Relaxed structures from a DFT study of Cu on Ga's site in Ga2O3 (R-3c)

They can include metastable forms and reference structures, such as a clean host or a free molecule. Learned potentials proposed many of the starting structures, and made any amorphous part.

A periodic cell (CuGa31O48, charge -1, net moment 1 μB), relaxed in HSE06:
80
Lattice="-4.9855 -8.6352 0 -9.971 0 0 -4.9855 -2.8784 -8.9624" pbc="T T T"
Ga -9.964 -8.651 -8.654
Ga -14.965 -8.626 -8.665
Ga -12.468 -4.321 -8.659
Ga -7.493 -4.311 -8.662
O -8.943 -10.051 -7.862
O -14.181 -4.487 -7.866
O -6.87 -2.717 -7.891
O -14.021 -10.05 -7.839
O -16.683 -8.753 -7.84
O -11.703 -8.754 -7.847
O -14.196 -7.072 -7.842
O -9.211 -7.065 -7.84
O -11.483 -5.765 -7.843
O -6.505 -5.752 -7.847
O -9.234 -4.448 -7.842
O -11.706 -2.759 -7.836
Cu -4.988 -2.882 -7.053
Ga -12.466 -7.203 -7.017
Ga -7.468 -7.2 -7.018
Ga -9.971 -2.867 -7.014
Ga -12.437 -10.098 -6.451
Ga -17.48 -10.102 -6.42
Ga -9.966 -5.758 -6.43
Ga -14.942 -5.726 -6.44
O -15.714 -10.207 -5.595
O -10.719 -10.188 -5.604
O -13.211 -8.52 -5.605
O -8.23 -8.502 -5.601
O -15.925 -7.187 -5.605
O -10.946 -7.194 -5.601
O -13.209 -5.893 -5.597
O -8.228 -5.885 -5.604
O -10.711 -4.198 -5.591
O -5.745 -4.206 -5.592
O -8.458 -2.879 -5.596
O -13.347 -2.866 -5.476
Ga -14.952 -8.637 -4.792
Ga -9.969 -8.639 -4.784
Ga -12.438 -4.33 -4.755
Ga -7.466 -4.316 -4.779
Ga -4.958 -2.884 -4.254
Ga -12.463 -7.201 -4.19
Ga -7.474 -7.197 -4.19
Ga -9.962 -2.876 -4.183
O -11.488 -8.635 -3.359
O -6.494 -8.636 -3.368
O -14.196 -7.325 -3.364
O -9.215 -7.316 -3.374
O -11.699 -5.632 -3.36
O -6.718 -5.636 -3.354
O -8.984 -4.324 -3.363
O -6.704 -3.009 -3.371
O -9.209 -1.307 -3.361
O -4.237 -1.308 -3.362
O -3.999 -4.322 -3.346
O -11.669 -3.011 -3.309
Ga -9.965 -5.76 -2.531
Ga -4.976 -5.755 -2.533
Ga -7.472 -1.453 -2.54
Ga -2.5 -1.438 -2.542
Ga -9.984 -8.64 -1.959
Ga -7.47 -4.326 -1.953
Ga -14.953 -8.636 -1.942
Ga -12.461 -4.312 -1.936
O -8.257 -8.769 -1.161
O -13.215 -8.771 -1.126
O -10.739 -7.073 -1.129
O -5.741 -7.07 -1.124
O -13.437 -5.753 -1.127
O -8.456 -5.764 -1.125
O -5.741 -4.453 -1.117
O -10.719 -4.446 -1.112
O -8.232 -2.764 -1.141
O -3.256 -2.75 -1.113
O -10.955 -1.429 -1.117
O -5.971 -1.445 -1.119
Ga -12.47 -7.195 -0.283
Ga -7.494 -7.216 -0.297
Ga -9.962 -2.864 -0.291
Ga -4.992 -2.885 -0.297

A periodic cell (CuGa31O48, charge -2), relaxed in HSE06:
80
Lattice="-4.9855 -8.6352 0 -9.971 0 0 -4.9855 -2.8784 -8.9624" pbc="T T T"
Ga -14.954 -8.635 -8.656
Ga -9.966 -8.623 -8.652
Ga -12.449 -4.326 -8.652
Ga -7.489 -4.324 -8.655
O -8.866 -9.923 -7.882
O -14.123 -4.626 -7.88
O -6.917 -2.721 -7.881
O -14.02 -10.053 -7.833
O -11.697 -8.756 -7.836
O -16.649 -8.735 -7.832
O -14.193 -7.114 -7.833
O -9.197 -7.046 -7.835
O -11.471 -5.782 -7.836
O -6.506 -5.755 -7.838
O -9.236 -4.444 -7.835
O -11.7 -2.758 -7.836
Cu -4.992 -2.876 -7.585
Ga -12.48 -7.211 -7.005
Ga -7.454 -7.206 -7.004
Ga -9.969 -2.856 -7.004
Ga -17.525 -10.119 -6.424
Ga -12.388 -10.121 -6.424
Ga -9.968 -5.758 -6.426
Ga -14.952 -5.67 -6.426
O -15.733 -10.205 -5.591
O -13.21 -8.529 -5.591
O -8.226 -8.497 -5.584
O -15.922 -7.18 -5.591
O -10.948 -7.186 -5.589
O -13.211 -5.901 -5.586
O -8.241 -5.893 -5.59
O -10.718 -4.198 -5.59
O -8.47 -2.88 -5.583
O -10.766 -10.128 -5.502
O -5.787 -4.267 -5.499
O -13.352 -2.884 -5.497
Ga -14.954 -8.637 -4.795
Ga -9.97 -8.627 -4.76
Ga -12.451 -4.325 -4.759
Ga -7.485 -4.325 -4.758
Ga -4.984 -2.88 -4.377
Ga -12.47 -7.2 -4.184
Ga -7.469 -7.202 -4.184
Ga -9.966 -2.871 -4.184
O -6.493 -8.639 -3.357
O -14.201 -7.325 -3.356
O -9.215 -7.313 -3.363
O -11.693 -5.63 -3.362
O -8.996 -4.329 -3.363
O -3.998 -4.307 -3.355
O -6.71 -3.015 -3.354
O -9.213 -1.306 -3.355
O -4.239 -1.311 -3.354
O -11.503 -8.608 -3.309
O -6.734 -5.661 -3.306
O -11.667 -3.003 -3.307
Ga -9.969 -5.759 -2.522
Ga -4.967 -5.741 -2.544
Ga -7.47 -1.462 -2.544
Ga -2.512 -1.436 -2.545
Ga -9.985 -8.646 -1.955
Ga -12.461 -4.302 -1.954
Ga -7.46 -4.328 -1.955
Ga -14.954 -8.637 -1.926
O -8.258 -8.766 -1.16
O -13.428 -5.738 -1.158
O -8.222 -2.775 -1.159
O -13.216 -8.771 -1.111
O -10.732 -7.07 -1.121
O -5.739 -7.068 -1.109
O -8.454 -5.764 -1.12
O -5.731 -4.451 -1.107
O -10.72 -4.445 -1.121
O -3.251 -2.747 -1.107
O -10.952 -1.441 -1.11
O -5.968 -1.447 -1.105
Ga -12.464 -7.171 -0.282
Ga -7.499 -7.214 -0.283
Ga -9.943 -2.89 -0.282
Ga -4.984 -2.881 -0.29

A periodic cell (CuGa31O48, net moment 2 μB), relaxed in DD-RSH-CAM:
80
Lattice="-4.9855 -8.6352 0 -9.971 0 0 -4.9855 -2.8784 -8.9624" pbc="T T T"
Ga -14.954 -8.636 -8.675
Ga -9.97 -8.648 -8.664
Ga -12.471 -4.311 -8.664
Ga -7.465 -4.313 -8.663
O -13.973 -10.076 -7.847
O -8.995 -10.09 -7.835
O -16.691 -8.762 -7.847
O -11.706 -8.76 -7.843
O -14.197 -7.065 -7.847
O -9.215 -7.07 -7.843
O -11.484 -5.754 -7.844
O -6.497 -5.761 -7.845
O -14.206 -4.433 -7.834
O -9.207 -4.445 -7.843
O -11.702 -2.749 -7.843
O -6.703 -2.748 -7.835
Ga -12.461 -7.196 -7.016
Ga -7.477 -7.197 -7.016
Ga -9.967 -2.88 -7.016
Cu -4.983 -2.88 -6.932
Ga -17.456 -10.079 -6.444
Ga -12.455 -10.082 -6.445
Ga -9.969 -5.759 -6.434
Ga -14.952 -5.75 -6.444
O -15.716 -10.206 -5.608
O -10.717 -10.213 -5.609
O -13.217 -8.515 -5.607
O -8.23 -8.511 -5.604
O -15.931 -7.193 -5.606
O -10.947 -7.2 -5.602
O -13.22 -5.891 -5.604
O -8.231 -5.886 -5.604
O -10.729 -4.193 -5.603
O -5.738 -4.18 -5.61
O -13.453 -2.884 -5.608
O -8.457 -2.876 -5.603
Ga -14.954 -8.637 -4.78
Ga -9.96 -8.632 -4.775
Ga -12.461 -4.329 -4.774
Ga -7.485 -4.315 -4.774
Ga -12.461 -7.202 -4.192
Ga -7.472 -7.194 -4.192
Ga -9.973 -2.877 -4.192
Ga -4.983 -2.879 -4.178
O -11.478 -8.641 -3.368
O -6.495 -8.634 -3.365
O -14.195 -7.325 -3.363
O -9.209 -7.324 -3.364
O -11.706 -5.629 -3.363
O -6.717 -5.622 -3.368
O -8.99 -4.317 -3.364
O -4.003 -4.32 -3.363
O -11.71 -3.007 -3.368
O -6.72 -3.006 -3.362
O -9.214 -1.31 -3.364
O -4.225 -1.309 -3.362
Ga -9.969 -5.758 -2.535
Ga -4.983 -5.76 -2.532
Ga -7.478 -1.44 -2.532
Ga -2.489 -1.439 -2.531
Ga -14.954 -8.637 -1.947
Ga -9.969 -8.638 -1.946
Ga -12.462 -4.319 -1.946
Ga -7.475 -4.319 -1.946
O -13.216 -8.768 -1.127
O -8.231 -8.767 -1.12
O -10.729 -7.071 -1.123
O -5.741 -7.069 -1.127
O -13.442 -5.76 -1.118
O -8.454 -5.761 -1.122
O -10.723 -4.447 -1.123
O -5.739 -4.45 -1.121
O -8.234 -2.752 -1.12
O -3.248 -2.753 -1.121
O -10.951 -1.442 -1.126
O -5.964 -1.442 -1.12
Ga -12.467 -7.203 -0.292
Ga -7.469 -7.201 -0.293
Ga -9.971 -2.873 -0.293
Ga -4.983 -2.88 -0.292

A periodic cell (CuGa31O48, charge -1, net moment 1 μB), relaxed in DD-RSH-CAM with forces of up to 0.13 eV/Å left:
80
Lattice="-4.9855 -8.6352 0 -9.971 0 0 -4.9855 -2.8784 -8.9624" pbc="T T T"
Ga -14.963 -8.628 -8.666
Ga -9.96 -8.647 -8.656
Ga -12.467 -4.324 -8.662
Ga -7.494 -4.312 -8.664
O -8.935 -10.042 -7.865
O -14.178 -4.501 -7.87
O -6.873 -2.714 -7.892
O -14.017 -10.053 -7.84
O -16.68 -8.752 -7.841
O -11.701 -8.758 -7.847
O -14.197 -7.074 -7.841
O -9.211 -7.06 -7.84
O -11.479 -5.767 -7.843
O -6.503 -5.752 -7.847
O -9.235 -4.45 -7.842
O -11.708 -2.757 -7.836
Cu -4.986 -2.883 -7.055
Ga -12.465 -7.205 -7.016
Ga -7.467 -7.2 -7.017
Ga -9.973 -2.867 -7.013
Ga -17.479 -10.097 -6.422
Ga -12.439 -10.096 -6.449
Ga -9.966 -5.757 -6.431
Ga -14.942 -5.728 -6.441
O -15.712 -10.21 -5.595
O -10.723 -10.189 -5.597
O -13.212 -8.515 -5.603
O -8.231 -8.499 -5.599
O -15.929 -7.188 -5.604
O -10.948 -7.193 -5.6
O -13.207 -5.897 -5.597
O -8.227 -5.888 -5.604
O -10.712 -4.196 -5.59
O -5.745 -4.209 -5.586
O -8.461 -2.88 -5.597
O -13.352 -2.865 -5.481
Ga -14.953 -8.637 -4.789
Ga -9.973 -8.639 -4.781
Ga -12.441 -4.329 -4.756
Ga -7.466 -4.317 -4.776
Ga -4.961 -2.884 -4.253
Ga -12.462 -7.2 -4.19
Ga -7.473 -7.197 -4.191
Ga -9.961 -2.876 -4.184
O -11.487 -8.633 -3.356
O -6.492 -8.637 -3.367
O -14.196 -7.327 -3.364
O -9.216 -7.318 -3.374
O -11.699 -5.627 -3.362
O -6.72 -5.635 -3.351
O -8.983 -4.325 -3.363
O -6.708 -3.011 -3.369
O -9.211 -1.305 -3.361
O -4.237 -1.304 -3.362
O -3.995 -4.323 -3.347
O -11.672 -3.011 -3.313
Ga -9.965 -5.761 -2.53
Ga -4.976 -5.755 -2.532
Ga -7.472 -1.453 -2.538
Ga -2.5 -1.437 -2.539
Ga -9.983 -8.64 -1.96
Ga -7.47 -4.326 -1.955
Ga -14.952 -8.636 -1.944
Ga -12.461 -4.31 -1.939
O -8.256 -8.771 -1.159
O -13.215 -8.773 -1.124
O -10.738 -7.071 -1.129
O -5.739 -7.068 -1.122
O -13.438 -5.75 -1.13
O -8.458 -5.764 -1.127
O -5.74 -4.455 -1.118
O -10.719 -4.45 -1.113
O -8.23 -2.763 -1.143
O -3.255 -2.748 -1.113
O -10.956 -1.43 -1.116
O -5.973 -1.444 -1.119
Ga -12.47 -7.193 -0.282
Ga -7.495 -7.215 -0.297
Ga -9.961 -2.867 -0.29
Ga -4.992 -2.885 -0.296

A periodic cell (CuGa31O48, charge -2), relaxed in DD-RSH-CAM:
80
Lattice="-4.9855 -8.6352 0 -9.971 0 0 -4.9855 -2.8784 -8.9624" pbc="T T T"
Ga -14.954 -8.635 -8.659
Ga -9.963 -8.621 -8.659
Ga -12.451 -4.33 -8.659
Ga -7.492 -4.323 -8.659
O -8.855 -9.908 -7.889
O -14.117 -4.645 -7.888
O -6.933 -2.719 -7.888
O -14.029 -10.053 -7.838
O -11.693 -8.755 -7.834
O -16.644 -8.726 -7.837
O -14.189 -7.124 -7.837
O -9.197 -7.046 -7.836
O -11.47 -5.781 -7.837
O -6.506 -5.752 -7.835
O -9.237 -4.443 -7.835
O -11.704 -2.762 -7.835
Cu -4.988 -2.877 -7.545
Ga -12.481 -7.211 -7.003
Ga -7.453 -7.206 -7.003
Ga -9.972 -2.854 -7.003
Ga -17.524 -10.117 -6.431
Ga -12.388 -10.122 -6.431
Ga -9.968 -5.759 -6.432
Ga -14.949 -5.671 -6.432
O -15.729 -10.205 -5.593
O -13.211 -8.527 -5.593
O -8.227 -8.499 -5.586
O -15.925 -7.182 -5.592
O -10.947 -7.188 -5.588
O -13.21 -5.9 -5.586
O -8.241 -5.892 -5.59
O -10.719 -4.2 -5.59
O -8.47 -2.88 -5.585
O -10.776 -10.127 -5.486
O -5.783 -4.277 -5.484
O -13.347 -2.875 -5.484
Ga -14.955 -8.637 -4.796
Ga -9.97 -8.626 -4.754
Ga -12.45 -4.323 -4.754
Ga -7.486 -4.327 -4.754
Ga -4.983 -2.881 -4.379
Ga -12.469 -7.199 -4.19
Ga -7.472 -7.203 -4.191
Ga -9.967 -2.872 -4.19
O -6.492 -8.638 -3.359
O -14.2 -7.325 -3.358
O -9.217 -7.311 -3.365
O -11.692 -5.629 -3.365
O -8.996 -4.329 -3.366
O -3.992 -4.312 -3.354
O -6.717 -3.019 -3.354
O -9.212 -1.305 -3.359
O -4.239 -1.305 -3.354
O -11.506 -8.609 -3.307
O -6.732 -5.664 -3.305
O -11.667 -2.999 -3.304
Ga -9.969 -5.757 -2.518
Ga -4.964 -5.742 -2.538
Ga -7.472 -1.464 -2.538
Ga -2.514 -1.431 -2.539
Ga -9.989 -8.647 -1.96
Ga -12.459 -4.298 -1.959
Ga -7.458 -4.333 -1.96
Ga -14.954 -8.638 -1.935
O -8.263 -8.766 -1.164
O -13.425 -5.732 -1.164
O -8.219 -2.782 -1.167
O -13.222 -8.77 -1.107
O -10.737 -7.069 -1.124
O -5.736 -7.075 -1.106
O -8.453 -5.77 -1.122
O -5.729 -4.45 -1.106
O -10.717 -4.441 -1.122
O -3.252 -2.745 -1.105
O -10.95 -1.436 -1.105
O -5.969 -1.449 -1.104
Ga -12.468 -7.167 -0.278
Ga -7.499 -7.219 -0.278
Ga -9.937 -2.889 -0.278
Ga -4.983 -2.881 -0.283

A periodic cell (CuGa31O48, charge +2, net moment 2 μB), relaxed in HSE06 with forces of up to 0.13 eV/Å left:
80
Lattice="-4.9855 -8.6352 0 -9.971 0 0 -4.9855 -2.8784 -8.9624" pbc="T T T"
Ga -14.981 -8.652 -8.656
Ga -7.491 -4.409 -8.718
Ga -12.349 -4.295 -8.732
Ga -9.975 -8.667 -8.629
O -13.932 -10.072 -7.856
O -14.219 -7.042 -7.858
O -11.471 -5.752 -7.856
O -8.974 -10.067 -7.787
O -16.696 -8.758 -7.832
O -11.73 -8.793 -7.829
O -9.226 -7.075 -7.839
O -6.463 -5.776 -7.834
O -9.191 -4.455 -7.845
O -14.075 -4.335 -7.759
O -11.675 -2.735 -7.845
O -6.615 -2.895 -7.729
Ga -12.469 -7.162 -7.04
Ga -7.506 -7.206 -7.005
Ga -9.943 -2.883 -7.031
Cu -4.926 -2.823 -6.808
Ga -17.42 -10.051 -6.42
Ga -12.49 -9.972 -6.381
Ga -15.04 -5.818 -6.385
Ga -9.969 -5.75 -6.418
O -13.259 -5.807 -5.694
O -8.405 -2.861 -5.66
O -15.688 -10.202 -5.6
O -10.748 -10.189 -5.57
O -8.237 -8.5 -5.578
O -13.253 -8.441 -5.585
O -15.963 -7.225 -5.569
O -10.976 -7.182 -5.607
O -8.231 -5.882 -5.603
O -10.718 -4.177 -5.607
O -5.733 -4.195 -5.577
O -13.427 -2.824 -5.53
Ga -9.966 -8.601 -4.766
Ga -12.451 -4.316 -4.779
Ga -7.5 -4.312 -4.773
Ga -14.974 -8.641 -4.735
Ga -12.474 -7.205 -4.173
Ga -7.484 -7.195 -4.168
Ga -9.988 -2.872 -4.192
Ga -4.984 -2.871 -4.086
O -11.485 -8.637 -3.369
O -11.732 -5.629 -3.388
O -8.999 -4.298 -3.377
O -11.709 -3.004 -3.356
O -6.733 -3.003 -3.354
O -9.22 -1.312 -3.356
O -6.497 -8.638 -3.32
O -14.209 -7.317 -3.337
O -9.216 -7.319 -3.345
O -6.726 -5.629 -3.349
O -4.012 -4.326 -3.347
O -4.231 -1.294 -3.331
Ga -9.988 -5.75 -2.562
Ga -7.488 -1.424 -2.559
Ga -2.493 -1.446 -2.56
Ga -4.999 -5.761 -2.518
Ga -12.5 -4.349 -1.957
Ga -7.476 -4.291 -1.957
Ga -14.959 -8.645 -1.914
Ga -9.957 -8.636 -1.929
O -10.768 -4.494 -1.15
O -13.217 -8.775 -1.101
O -8.2 -8.767 -1.078
O -10.723 -7.079 -1.114
O -13.469 -5.785 -1.104
O -8.496 -5.702 -1.141
O -5.755 -4.48 -1.115
O -3.247 -2.767 -1.129
O -8.242 -2.741 -1.097
O -5.941 -1.462 -1.138
O -5.777 -7.129 -1.027
O -10.901 -1.46 -1.039
Ga -7.559 -7.113 -0.374
Ga -9.98 -2.991 -0.367
Ga -12.459 -7.199 -0.29
Ga -4.98 -2.923 -0.293

A periodic cell (CuGa31O48, charge +1, net moment 3 μB), relaxed in HSE06 with forces of up to 0.11 eV/Å left:
80
Lattice="-4.9855 -8.6352 0 -9.971 0 0 -4.9855 -2.8784 -8.9624" pbc="T T T"
Ga -14.953 -8.666 -8.675
Ga -9.979 -8.646 -8.662
Ga -12.347 -4.295 -8.749
Ga -7.443 -4.304 -8.634
O -14.223 -7.038 -7.866
O -11.476 -5.744 -7.859
O -11.683 -2.739 -7.857
O -13.972 -10.076 -7.841
O -8.99 -10.049 -7.816
O -16.69 -8.754 -7.848
O -11.716 -8.743 -7.846
O -9.217 -7.068 -7.849
O -6.463 -5.763 -7.828
O -9.195 -4.444 -7.842
O -14.118 -4.271 -7.834
O -6.715 -2.726 -7.82
Ga -12.472 -7.172 -7.043
Ga -7.503 -7.206 -7.017
Ga -9.965 -2.881 -7.012
Cu -5.001 -2.81 -6.882
Ga -17.448 -10.067 -6.441
Ga -12.48 -10.062 -6.443
Ga -15.04 -5.815 -6.382
Ga -9.971 -5.751 -6.431
O -13.265 -5.832 -5.691
O -15.721 -10.207 -5.602
O -10.749 -10.196 -5.581
O -13.236 -8.49 -5.613
O -8.241 -8.509 -5.598
O -15.959 -7.236 -5.579
O -10.969 -7.185 -5.61
O -8.233 -5.886 -5.608
O -10.737 -4.193 -5.607
O -5.743 -4.193 -5.607
O -13.45 -2.858 -5.586
O -8.464 -2.871 -5.596
Ga -14.956 -8.662 -4.757
Ga -9.968 -8.617 -4.78
Ga -12.468 -4.329 -4.788
Ga -7.497 -4.315 -4.775
Ga -12.466 -7.218 -4.198
Ga -7.477 -7.21 -4.175
Ga -9.982 -2.889 -4.194
Ga -4.984 -2.881 -4.139
O -11.479 -8.648 -3.38
O -14.195 -7.323 -3.372
O -9.213 -7.33 -3.361
O -11.725 -5.642 -3.393
O -6.72 -5.632 -3.372
O -8.999 -4.319 -3.356
O -4.01 -4.33 -3.368
O -11.71 -3.008 -3.359
O -6.726 -3.013 -3.362
O -9.22 -1.32 -3.357
O -4.225 -1.314 -3.354
O -6.494 -8.651 -3.332
Ga -9.98 -5.768 -2.554
Ga -7.481 -1.441 -2.574
Ga -4.992 -5.772 -2.528
Ga -2.495 -1.45 -2.524
Ga -12.484 -4.338 -1.969
Ga -14.947 -8.644 -1.932
Ga -9.946 -8.64 -1.947
Ga -7.472 -4.327 -1.943
O -10.748 -4.495 -1.153
O -13.198 -8.769 -1.126
O -8.206 -8.776 -1.111
O -10.723 -7.087 -1.131
O -5.735 -7.076 -1.123
O -13.444 -5.768 -1.121
O -8.458 -5.76 -1.119
O -5.732 -4.449 -1.129
O -8.236 -2.752 -1.106
O -3.213 -2.76 -1.119
O -5.933 -1.461 -1.145
O -10.884 -1.453 -1.043
Ga -9.983 -2.984 -0.362
Ga -12.458 -7.191 -0.297
Ga -7.464 -7.192 -0.296
Ga -4.941 -2.9 -0.297

A periodic cell (CuGa31O48, charge +2), relaxed in DD-RSH-CAM:
80
Lattice="-4.9855 -8.6352 0 -9.971 0 0 -4.9855 -2.8784 -8.9624" pbc="T T T"
Ga -14.957 -8.635 -8.673
Ga -9.998 -8.638 -8.665
Ga -12.452 -4.291 -8.665
Ga -7.46 -4.338 -8.665
O -13.945 -10.09 -7.852
O -16.721 -8.775 -7.854
O -14.199 -7.03 -7.855
O -11.723 -8.774 -7.843
O -9.226 -7.078 -7.838
O -6.477 -5.764 -7.842
O -11.49 -5.741 -7.84
O -9.195 -4.446 -7.837
O -11.711 -2.726 -7.841
O -9.073 -10.143 -7.74
O -14.215 -4.34 -7.734
O -6.614 -2.787 -7.738
Ga -12.451 -7.187 -7.014
Ga -7.491 -7.188 -7.014
Ga -9.969 -2.892 -7.014
Cu -4.985 -2.878 -6.813
Ga -12.499 -10.059 -6.442
Ga -17.418 -10.049 -6.442
Ga -14.951 -5.796 -6.44
Ga -9.97 -5.757 -6.427
O -10.718 -10.256 -5.613
O -15.71 -10.204 -5.605
O -13.223 -8.506 -5.604
O -8.228 -8.511 -5.602
O -15.936 -7.198 -5.603
O -10.946 -7.204 -5.602
O -13.226 -5.892 -5.601
O -8.228 -5.879 -5.602
O -10.739 -4.191 -5.604
O -5.698 -4.152 -5.609
O -13.501 -2.856 -5.61
O -8.458 -2.871 -5.602
Ga -14.956 -8.635 -4.756
Ga -9.929 -8.59 -4.748
Ga -12.444 -4.376 -4.747
Ga -7.538 -4.304 -4.747
Ga -12.466 -7.219 -4.189
Ga -7.456 -7.187 -4.188
Ga -9.989 -2.863 -4.189
Ga -4.984 -2.878 -4.035
O -11.462 -8.66 -3.394
O -6.712 -5.597 -3.392
O -9 -4.297 -3.351
O -11.735 -3.012 -3.393
O -6.494 -8.63 -3.35
O -14.196 -7.328 -3.348
O -9.192 -7.324 -3.35
O -11.72 -5.645 -3.349
O -4.006 -4.336 -3.348
O -6.736 -2.997 -3.347
O -9.22 -1.306 -3.35
O -4.211 -1.302 -3.346
Ga -9.97 -5.756 -2.549
Ga -5 -5.776 -2.525
Ga -7.488 -1.416 -2.525
Ga -2.466 -1.443 -2.526
Ga -14.956 -8.635 -1.933
Ga -9.942 -8.645 -1.925
Ga -12.486 -4.338 -1.925
Ga -7.483 -4.288 -1.926
O -13.214 -8.758 -1.109
O -8.198 -8.763 -1.075
O -10.697 -7.076 -1.125
O -5.752 -7.067 -1.11
O -13.46 -5.79 -1.074
O -8.468 -5.727 -1.126
O -10.747 -4.473 -1.127
O -5.746 -4.447 -1.121
O -3.247 -2.757 -1.121
O -8.256 -2.719 -1.078
O -10.947 -1.448 -1.109
O -5.961 -1.435 -1.119
Ga -12.414 -7.21 -0.336
Ga -7.491 -7.146 -0.338
Ga -10.008 -2.916 -0.339
Ga -4.985 -2.878 -0.282

A periodic cell (CuGa31O48, charge +2, net moment 2 μB), relaxed in DD-RSH-CAM:
80
Lattice="-4.9855 -8.6352 0 -9.971 0 0 -4.9855 -2.8784 -8.9624" pbc="T T T"
Ga -14.983 -8.656 -8.658
Ga -7.498 -4.421 -8.739
Ga -12.34 -4.294 -8.749
Ga -9.975 -8.67 -8.631
O -13.928 -10.074 -7.857
O -14.219 -7.038 -7.86
O -11.474 -5.751 -7.857
O -8.989 -10.08 -7.777
O -16.697 -8.759 -7.83
O -11.731 -8.801 -7.829
O -9.223 -7.076 -7.84
O -6.455 -5.769 -7.839
O -9.189 -4.455 -7.848
O -11.674 -2.738 -7.847
O -14.063 -4.3 -7.733
O -6.591 -2.91 -7.718
Ga -12.469 -7.16 -7.031
Ga -7.503 -7.204 -6.998
Ga -9.943 -2.883 -7.024
Cu -4.914 -2.804 -6.769
Ga -17.42 -10.049 -6.423
Ga -12.494 -9.97 -6.377
Ga -15.03 -5.82 -6.381
Ga -9.967 -5.752 -6.423
O -13.256 -5.824 -5.668
O -8.407 -2.857 -5.653
O -15.688 -10.201 -5.603
O -10.742 -10.191 -5.575
O -8.236 -8.498 -5.579
O -13.255 -8.446 -5.585
O -15.964 -7.223 -5.573
O -10.973 -7.185 -5.611
O -8.227 -5.878 -5.608
O -10.716 -4.177 -5.61
O -5.722 -4.18 -5.591
O -13.427 -2.83 -5.538
Ga -9.969 -8.605 -4.762
Ga -12.451 -4.316 -4.774
Ga -7.49 -4.31 -4.771
Ga -14.977 -8.641 -4.732
Ga -12.481 -7.196 -4.182
Ga -7.486 -7.195 -4.176
Ga -9.984 -2.873 -4.2
Ga -4.984 -2.87 -4.074
O -11.486 -8.632 -3.372
O -11.732 -5.628 -3.386
O -6.727 -5.625 -3.354
O -8.997 -4.298 -3.379
O -11.709 -3.006 -3.36
O -9.222 -1.31 -3.356
O -6.499 -8.64 -3.327
O -14.214 -7.32 -3.333
O -9.216 -7.32 -3.348
O -4.014 -4.325 -3.339
O -6.734 -2.999 -3.347
O -4.232 -1.294 -3.327
Ga -9.99 -5.752 -2.562
Ga -7.49 -1.414 -2.561
Ga -2.49 -1.449 -2.563
Ga -5.005 -5.765 -2.51
Ga -12.504 -4.357 -1.965
Ga -7.48 -4.285 -1.962
Ga -14.959 -8.646 -1.922
Ga -9.956 -8.635 -1.937
O -10.775 -4.505 -1.153
O -13.215 -8.776 -1.101
O -8.197 -8.765 -1.078
O -10.722 -7.082 -1.112
O -13.472 -5.788 -1.098
O -8.5 -5.697 -1.143
O -5.758 -4.477 -1.114
O -3.249 -2.771 -1.132
O -8.251 -2.738 -1.091
O -5.943 -1.462 -1.139
O -5.78 -7.126 -1.035
O -10.906 -1.467 -1.048
Ga -7.562 -7.101 -0.381
Ga -9.996 -3.007 -0.38
Ga -12.459 -7.202 -0.282
Ga -4.982 -2.927 -0.286

A periodic cell (CuGa31O48, charge +1, net moment 1 μB), relaxed in DD-RSH-CAM:
80
Lattice="-4.9855 -8.6352 0 -9.971 0 0 -4.9855 -2.8784 -8.9624" pbc="T T T"
Ga -12.337 -4.297 -8.763
Ga -14.952 -8.666 -8.676
Ga -9.974 -8.648 -8.662
Ga -7.445 -4.303 -8.639
O -14.222 -7.032 -7.865
O -11.476 -5.745 -7.861
O -11.688 -2.74 -7.857
O -13.97 -10.077 -7.841
O -9 -10.061 -7.809
O -16.691 -8.759 -7.848
O -11.715 -8.748 -7.847
O -9.216 -7.065 -7.849
O -6.456 -5.757 -7.829
O -9.195 -4.446 -7.842
O -14.109 -4.277 -7.828
O -6.699 -2.728 -7.815
Ga -12.47 -7.176 -7.04
Ga -7.501 -7.207 -7.015
Ga -9.967 -2.88 -7.011
Cu -5.012 -2.788 -6.859
Ga -17.451 -10.065 -6.439
Ga -12.485 -10.061 -6.443
Ga -15.042 -5.823 -6.378
Ga -9.97 -5.75 -6.433
O -13.265 -5.835 -5.686
O -15.721 -10.211 -5.604
O -10.748 -10.197 -5.585
O -13.237 -8.489 -5.612
O -8.244 -8.506 -5.597
O -15.964 -7.238 -5.579
O -10.97 -7.183 -5.611
O -8.231 -5.887 -5.61
O -10.739 -4.19 -5.61
O -5.739 -4.183 -5.62
O -13.465 -2.859 -5.595
O -8.465 -2.873 -5.597
Ga -14.959 -8.663 -4.757
Ga -9.972 -8.617 -4.774
Ga -12.469 -4.324 -4.785
Ga -7.49 -4.315 -4.774
Ga -12.467 -7.213 -4.201
Ga -7.478 -7.209 -4.178
Ga -9.98 -2.888 -4.196
Ga -4.981 -2.878 -4.132
O -11.479 -8.646 -3.382
O -14.196 -7.326 -3.37
O -9.213 -7.33 -3.363
O -11.725 -5.638 -3.393
O -6.721 -5.629 -3.372
O -8.995 -4.32 -3.359
O -4.009 -4.329 -3.365
O -11.71 -3.01 -3.361
O -6.725 -3.014 -3.364
O -9.219 -1.317 -3.359
O -6.493 -8.652 -3.335
O -4.226 -1.309 -3.349
Ga -9.979 -5.769 -2.553
Ga -7.479 -1.439 -2.577
Ga -4.994 -5.773 -2.526
Ga -2.492 -1.45 -2.521
Ga -9.946 -8.637 -1.951
Ga -12.486 -4.339 -1.971
Ga -14.946 -8.642 -1.938
Ga -7.473 -4.326 -1.946
O -10.749 -4.502 -1.154
O -13.199 -8.772 -1.123
O -8.204 -8.778 -1.111
O -10.721 -7.085 -1.13
O -5.733 -7.076 -1.12
O -13.446 -5.77 -1.118
O -8.458 -5.76 -1.117
O -5.733 -4.453 -1.128
O -8.237 -2.752 -1.107
O -3.215 -2.761 -1.119
O -5.933 -1.46 -1.147
O -10.885 -1.454 -1.048
Ga -9.987 -2.991 -0.369
Ga -12.458 -7.192 -0.294
Ga -7.462 -7.194 -0.292
Ga -4.941 -2.903 -0.295
